[r²SCAN] PbZn2HgSe2Te2 (space group Cm, #8): ΔE_f = -0.46 eV/atom
[GGA-PBEsol] Ag2CdSiTe4 (space group I-42m): ΔE_f = -0.12 eV/atom
[LDA+U] VInSbF6 (space group P3), +2% biaxial strain in the (0001) plane, other dimensions held: maximum spin magnetic moment on a single atom = 2.618 Bohr magnetons
[GGA-PBEsol] CdSbP (space group I212121): DOS within ~0.2 eV of E_F = 0.013 states/eV per atom
[r²SCAN] Hf2TaMo3 (space group Cmm2): DOS within ~0.2 eV of E_F = 1.005 states/eV per atom, ħω_p (directional average) = 5.884 eV, bulk resistivity × MFP, directional mean = 7.522 10⁻¹⁶ Ω m²
[MACE-MPA-0 (machine-learned potential)] Mg2AlGa3O8 (space group R-3m): average volume per atom = 10.5 A^3/atom
[r²SCAN] CrMn2Ni (space group Fm-3m, #225), +2.4% isotropic strain within the (001) plane: average volume per atom = 14.0 A^3/atom
[GGA-PBEsol] Rh2Pt (space group Immm, #71) (remark: without LO-TO splitting): maximum zone-center phonon frequency (no LO-TO splitting) = 199 cm-1
[rVV10] SnPtS2TeSe (space group C2/m, #12), uniaxially strained by -1.2% along [010]: lowest optical phonon frequency at Γ (imaginary shown as negative) = 60.56 cm-1
[HSE] MgHgZnSe3 (space group P3m1, #156), -2% isotropic strain within the (11-20) plane: calculated lowest direct bandgap = 1.181 eV, strain-induced change in total energy = 5.734 meV per atom, average in-plane normal stress (+ tensile, − compressive) = -1.739 GPa
[HSE] Al4CO4 (space group Cmc21): average volume per atom = 12.4 A^3/atom; vs measured: volume = 12.46 Å³/atom (diffraction)
[r²SCAN] NbNi2Mg (space group P4/mmm, #123): (ρλ)_ab = 11.55 10⁻¹⁶ Ω m², ρ_0 × λ (∥ c) = 15.54 10⁻¹⁶ Ω m²